First-principles data

compound	space group	system	method	V/N [Å³ per atom]	expt.
orthorhombic germanium monosulfide	-	-1.6% uniaxial strain along [001]	r2SCAN+rVV10	21	unstrained GeS (Pnma): volume 20.54 Å³/atom (diffraction)
CsNaMg2Sb2	P-3m1, no. 164	-	HSE	33	-
Zn2HgSbI3	Pm, no. 6	-	GGA-PBEsol	37	-
NbPd4	I4/m	-	HSE	15	-
TaRu2Al	I-4m2, no. 119	-	HSE	14	-
Cd4Zn2Se5Te	P3m1, no. 156	at 1 GPa	r²SCAN	27	-
Zn6SeTe5	P-4m2, no. 115	-	r²SCAN	28	-
Zr4PtCu	I422, no. 97	-	DFT-LDA	18	-